Simulation summary

As measured, GaP (wurtzite, P63mc) has a band gap of 2.13 eV (nanostructure, 4 K). Within PBE0@PBE, hexagonal gallium phosphide (10-10) (t_film = 10.1 Å) is found to have a calculated minimum direct energy gap of 2.921 eV.
Within PBE, the (001) surface of HfZr2N3 in Immm (19.4 Å film) is found to have a calculated E_gap of 0.00 eV.
Ni2GeSi in P2_1/m was studied in PBEsol (remark: doubtful: it includes the strain energy of another functional's geometry), where its E_f equals -0.45 eV atom⁻¹.
TaNb5N6 in P-62m was studied in PBE, where its N(E) within ~0.4 eV of EF equals 0.198 states/eV per atom.
TiGaO3 in R3c was studied in PBE, where its magnetic moment per atom equals 0.19 μB per atom.
The (100) surface of WGeSi in I4mm (6.5 Å film) was studied in PBEsol, where its surface formation energy equals 2.60 J/m^2.
Within r2SCAN, NbWSe2Te2 in P3m1 (remark: doubtful) is found to have a N(E) within ~0.4 eV of EF of 0.429 states/eV per atom.
Within r2SCAN, As substituting for Si (site 3 of 3) in ZrTi3Si4 in Cmc21 (1 in 16) is found to have a substitutional energy of 0.29 eV.